DFT results

According to SevenNet-0 (machine-learned potential), Y2MgGe2 (P4/mbm) (-1.5% biaxial strain parallel to (100)) has an E(ε) − E(0) of 3.072 meV atom⁻¹ and a mean in-plane normal stress in the tension-positive convention of -1.454 GPa.

According to r2SCAN, Li8GeO6 (P6_3cm) (uniaxial strain ∥ [1-100]: +3%) has a cell volume per atom of 9 Å³ per atom. As measured, unstrained Li8GeO6 (P63cm) has a volume of 9.37 Å³/atom (diffraction).